DFT (r2SCAN) predicts that tetragonal barium strontium hafnium oxide (BaSrHf2O6) (P4/mmm, tetragonal) has an atomic volume of 14 Å³/atom. DFT-PBEsol predicts that tetragonal GeSc2Se2Te2 (I-4m2, tetragonal) (under biaxial strain of -2% in the (001) plane) has an atomic volume of 24 Å³/atom. SevenNet-0 (machine-learned potential) predicts that titanium nitride (TiN) (P = 10 GPa) has an atomic volume of 9 Å³/atom. When TiN (Fm-3m) at ambient pressure is measured, the volume is 9.49 Å³/atom (diffraction). DFT (r2SCAN) predicts that Ge3P4 (P63/m) has an atomic volume of 24 Å³/atom. PET-MAD-S 1.6+D3(BJ) (machine-learned potential) predicts that orthorhombic AlB3P4 (Imm2, orthorhombic) (remark: doubtful: it relaxed to a cell whose proportions differ from the given one's by over 8%) has an atomic volume of 18 Å³/atom. DFT-PBEsol gives InGaSb2 (C222) an atomic volume of 25 Å³/atom. DFT-PBE gives trigonal As3Ga2In2Sb (P3m1, trigonal) an atomic volume of 28 Å³/atom. PET-MAD-S 1.6 (machine-learned potential) gives orthorhombic titanium tungsten silicide (TiWSi4) (Amm2, orthorhombic) an atomic volume of 14 Å³/atom. DFT-PBEsol gives cubic intermetallic PdCuAuSn (F-43m, cubic) (P = 5 GPa) an atomic volume of 16 Å³/atom. PET-OMAD-S (machine-learned potential) gives K2SnGeCl6 (P4/mmm) (at 8 GPa) an atomic volume of 25 Å³/atom. PET-OMAD-S (machine-learned potential) gives tetragonal lanthanum rhenium oxide (La2ReO5) (I4/m, tetragonal) (uniaxial strain ∥ [110]: -1%) an atomic volume of 15 Å³/atom. DFT (LDA) predicts that tetragonal barium lead hafnium oxide (BaPbHf2O6) (P4/mmm, tetragonal) (P = 5 GPa) has an atomic volume of 13 Å³/atom. DFT-PBEsol gives rock-salt SSc (under biaxial strain of -0.75% in the (110) plane) an atomic volume of 17 Å³/atom. In the lab, unstrained SSc (Fm-3m) shows a volume of 17.23 Å³/atom (diffraction). DFT-PBE predicts that tetragonal BiGeSbSe4 (I-4m2, tetragonal) has an atomic volume of 28 Å³/atom. r²SCAN+D4 gives Se (C2/m) an atomic volume of 23 Å³/atom. Experiment gives Se (P21/c) a volume of 29.81 Å³/atom (299 K, diffraction). PBE+U predicts that orthorhombic cesium indium iron fluoride (CsIn2FeF10) (Pmma, orthorhombic) has an atomic volume of 16 Å³/atom.